Calculated properties

In experiments on Bi2Se3 (R-3m), the band gap is 0.22 eV (rhombohedral tetradymite, 10 K, luminescence).
Q: What does HSE06@PBE give for paraguanajuatite (Bi₂Se₃)?
A: The calculated energy gap is 0.5 eV.